DFT results

According to derived from a search for surface states (r2SCAN), 3C-gallium phosphide has a fraction of the bulk semilocal band gap retained at the surface of 72 %. According to r2SCAN+rVV10, 1T-iridium ditelluride has a volume per atom of 24 A^3/atom. Experimentally, IrTe2 (C2) has a volume of 23.77 Å³/atom (100 K, diffraction). At the the study of adsorption in HSE06 (starting from r2SCAN+rVV10's structures) level, the (11-20) surface of Y3Cu2Ga [P-3m1] shows a HSE06 ΔE_ads(H) of -0.992 eV. According to r²SCAN, a neutral La vacancy in La2O2(O2) [C2/m] (La-rich) has a formation energy of 13.1 eV.